Formula  Space group  System  Theory  Remark  Result  observed
TiN  P6₃/mmc, #194  lattice fixed to that of ZrN  DFT-LDA  doubtful  mean magnitude of the group velocity on the Fermi surface 2.923 10⁵ m/s  -
PbCdTe₂  Cm, #8  -  GGA-PBE  -  mean magnitude of the group velocity on the Fermi surface 3.600 10⁵ m/s  -
CsCl-type ZrRu  -  at a pressure of 2 GPa  r²SCAN  doubtful  mean magnitude of the group velocity on the Fermi surface 6.872 10⁵ m/s  -
HgZn₂Sn  F4̄3m, #216  at a pressure of 3 GPa  GGA-PBE  -  mean magnitude of the group velocity on the Fermi surface 11.76 10⁵ m/s  -
ZrTiN2  P-6m2  +1.5% biaxial strain in the (0001) plane  LDA (VWN)  doubtful  mean magnitude of the group velocity on the Fermi surface 4.179 10⁵ m/s  -
full-Heusler TiCo₂Sn  -  -  GGA-PBEsol  -  mean magnitude of the group velocity on the Fermi surface 2.750 10⁵ m/s; maximum local spin moment 0.996 Bohr magnetons  ordered moment 1.03 μB (for Co, Moment per Co)
IrCu  Pm3̄m, #221  -  RPBE  -  mean magnitude of the group velocity on the Fermi surface 3.353 10⁵ m/s; spin polarization near the Fermi level -6.48 %; relative energy E_rel vs. the CuPt-type polymorph 224.8 meV atom⁻¹  -
InBi  Pmmn, #59  -  GGA-PBEsol  doubtful  mean magnitude of the group velocity on the Fermi surface 9.873 10⁵ m/s  -
Ti₂SiGe  C2/m, #12  (001) plane strained biaxially by -1%  r²SCAN  doubtful  mean magnitude of the group velocity on the Fermi surface 3.741 10⁵ m/s  -
Ca2LiGe  F-43m  -  GGA-PBEsol  doubtful  mean magnitude of the group velocity on the Fermi surface 4.364 10⁵ m/s  -
B2 TiFe  -  -  GGA-PBEsol  -  mean magnitude of the group velocity on the Fermi surface 4.231 10⁵ m/s  -
CdSnS₂  P4mm, #99  at a pressure of 0.5 GPa  DFT-LDA  -  mean magnitude of the group velocity on the Fermi surface 3.937 10⁵ m/s  -